Formula & Symmetry & System & Functional & Remark & Result & observed \\
\hline
tantalum niobium molybdenum carbide (TaNb$_{6}$MoC$_{4}$) & P3m1, No. 156 & Nb$_{Mo}^{×}$, 48-atom cell, from the pure elements & SevenNet-l3i5 (machine-learned potential) & - & defect formation energy -0.82 eV & - \\
Li3HTeO4 & P21/m & neutral O vacancy (next to 1 H), 36-atom cell, from the pure elements & LDA & doubtful: it includes the strain energy of another functional's geometry & defect formation energy 4.51 eV & - \\
copper tin antimonide (CuSnSb$_{2}$) & I-42d, No. 122 & (110) face, 10.9 Å film & PBEsol & - & near-Fermi-level density of states (DOS, window half-width ≈ 0.2 eV) 0.361 states/eV per atom & - \\
B5P2AsSb2 & C2 & (100) surface, 15.3 Å film & PBEsol & - & CBM depth below vacuum 4.48 eV & - \\
ordered W$_{0.5}$Mo$_{0.5}$SeTe & - & V$_{Te}^{×}$ in a sheet, 36-atom cell & r2SCAN & doubtful & E$_{vac}$ − E$_{VBM}$ 5.20 eV & - \\
(110)-oriented pyrite-type RuS$_{2}$ surface & Pa-3, No. 205 & 7.9 Å film & HSE06@PBE & - & theoretical band-gap energy 0.62 eV & bulk RuS2 (Pa-3): band gap = 1.22 eV (single crystal, optical absorption) \\
FeCo6Ga3 & P21/m & - & r2SCAN & - & net magnetic moment μ 1.12 Bohr magnetons per atom & - \\
Ag-Zn-Sn compound Ag$_{6}$ZnSn$_{2}$ & Immm, No. 71 & (110) face, 11.4 Å film & r2SCAN & - & γ$_{surf}$ 0.49 J m⁻² & - \\